First-principles data

DFT (PBEsol) run on YAl5N6 [P-3m1, trigonal], same cell size and shape as YGa5N6 finished: hole mass (harmonic mean over directions) = 0.448 m_e
DFT (PBE) run on NaZnHCl2 [Pmmm, orthorhombic], at 10 GPa finished: mean electron effective mass = 0.72 electron masses
rSCAN run on Hf7NbN8 [C2/m, monoclinic] finished: volume = 11.4 Å³ per atom
DFT (r2SCAN) run on Ga4AsSb3 [Fmm2] finished: formation energy = -0.27 eV per atom
DFT (r2SCAN) run on InP [R-3m] finished: calculated band gap = 0.80 eV [expt.: InP (phase not stated): band gap = 1.42 eV (at low temperature)]
PBE+D3(BJ) run on MoSeTe [P-6m2, hexagonal], +0.75% [1-100] uniaxial strain finished: volume = 21.8 Å³ per atom
DFT (PBEsol) run on HgZnCl4, sheet, on the lattice of HgZnBr4 finished: mean distance to the nearest neighbour = 2.523 Å, height between the outermost atoms = 2.660 Å, mean distance from the Cl site to its 3 nearest neighbours = 2.606 Å
PBE+D3(BJ) run on LiBiBr4 [R-3m, rhombohedral] finished: calculated band gap = 0.00 eV
r2SCAN+rVV10 run on ZrPtS2Se2 [P-3m1], on the lattice of TiPtS2Se2 finished: calculated smallest direct gap = 1.008 eV
DFT (r2SCAN) run on YAgSTe [Pmm2], -1% biaxial strain in the (001) plane finished: hole mass (harmonic mean over directions) = 0.639 m_e, energy relative to the unstrained cell = 1.592 meV/atom, mean in-plane stress, positive in tension = -0.954 GPa
PET-OMat-S (machine-learned potential) run on ordered Ga0.75Al0.25N [P-43m, cubic], +3% (110) biaxial strain, out-of-plane dimension fixed finished: energy relative to the unstrained cell = 26.23 meV/atom, mean in-plane stress, positive in tension = 11.41 GPa
DFT (r2SCAN) run on clinoenstatite (magnesium metasilicate), under biaxial strain of -0.8% in the (010) plane finished: lattice constant a = 9.300 Å, lattice constant b = 8.864 Å, lattice constant c = 5.124 Å, density = 3.244 g/cm³, mean distance to the nearest neighbour = 1.689 Å, shortest distance from O to its first shell of neighbours = 1.588 Å [expt.: MgSiO3 (P21/c): a = 9.604, b = 8.81, c = 5.175 Å (293 K, powder X-ray diffraction, on the paper's own axes); unstrained MgSiO3 (clinoenstatite, P21/c): density = 3.19 g/cm³]